With PBEsol+D3, we obtain for SnBaS₃ (R3̄c, No. 167) a lowest optical-branch frequency at the BZ center (negative for an imaginary mode) of -39.51 cm⁻¹.
With DFT (PBEsol), we obtain for Cd3Mg2S4Te (R3m) a lowest optical-branch frequency at the BZ center (negative for an imaginary mode) of 26.83 cm⁻¹.
With MACE-MPA-0 (machine-learned potential), we obtain for GaMn₅ (Cmmm, No. 65) (remark: doubtful: it relaxed to a cell whose proportions differ from the given one's by over 8%) a lowest optical-branch frequency at the BZ center (negative for an imaginary mode) of 113.9 cm⁻¹.
Calculations on Ti₂WHfC₄ (R3m, No. 160) (with the lattice vectors of TaWTi₂C₄) with PET-OMAD-S (machine-learned potential) yield a lowest optical-branch frequency at the BZ center (negative for an imaginary mode) of 102.2 cm⁻¹.
Calculations on GaBa₂SbO₆ (Fm3̄m, No. 225) with HISS+SOC yield a lowest optical-branch frequency at the BZ center (negative for an imaginary mode) of 139.6 cm⁻¹.
Calculations on VRu2Cd (Fm-3m) (at 10 GPa) with HSE06 hybrid DFT yield a lowest optical-branch frequency at the BZ center (negative for an imaginary mode) of 136.3 cm⁻¹.
With DFT (PBEsol), we obtain for anti-NiAs-type niobium nitride (-0.8% axial strain in the [0001] direction) a lowest optical-branch frequency at the BZ center (negative for an imaginary mode) of 177.5 cm⁻¹, a phonon-induced electrical resistivity parallel to the basal plane at 300 K of 15.02 μΩ-cm, a ρc (phonon-limited, 300 K) of 12.07 μΩ-cm, a λe-ph of 0.190 and an average distance an electron travels between collisions at 300 K of 15.50 nm. As measured, unstrained NbN (Fm-3m) has an electron–phonon coupling constant of 0.906 (by McMillan's formula). As measured, unstrained NbN (cubic, Fm-3m) has a resistivity of 58 μΩ cm.
Calculations on ZnPtCoTa (I4̄m2, No. 119) with DFT (PBEsol) yield a lowest optical-branch frequency at the BZ center (negative for an imaginary mode) of 136.6 cm⁻¹.